First-principles data

N12 gives NbCo2Al5 (I4/mmm, #139) a DOS near EF (about ±0.2 eV) of 0.202 states/eV per atom.

DSH gives KLaO2 (P6_3/mmc, #194) (at 10 GPa) a calculated band-gap energy of 6.60 eV.

HSE06 predicts that ZrNiGe (P4/nmm, #129) (at 15 GPa) has a calculated band-gap energy of 0.00 eV.

HSE06+D3 gives O1-nickel(IV) oxide (+1.6% strain along the [1-100] axis, no transverse cell relaxation) an average nearest-neighbor distance ⟨dNN⟩ of 1.850 angstrom, a minimum distance from Ni to its nearest neighbors of 1.850 angstrom and a distance from nickel to the furthest atom in its first coordination sphere of 1.859 angstrom.

r2SCAN+rVV10 gives C7H9N (Fdd2, #43) (at 1 GPa) an average volume per atom of 8.3 A^3/atom. Measurements on C7H9N (Fdd2) at ambient pressure find a volume of 9.48 Å³/atom (120 K, diffraction).

r2SCAN predicts that Tl2HfCl4Br2 (C2/m, #12) has a hole effective mass (harmonic mean over directions) of 1.429 mₑ.

r2SCAN predicts that TaCoSi (P-42m, #111) has a calculated density of 9.885 g cm⁻³, an average nearest-neighbor distance ⟨dNN⟩ of 2.441 angstrom, a unit cell dimension a of 5.692 angstrom and a lattice constant c of 5.559 angstrom.

r2SCAN gives WRuCu (I4mm, #107) a DOS near EF (about ±0.2 eV) of 0.904 states/eV per atom and an average electron speed at the Fermi level of 2.209 10⁵ m/s.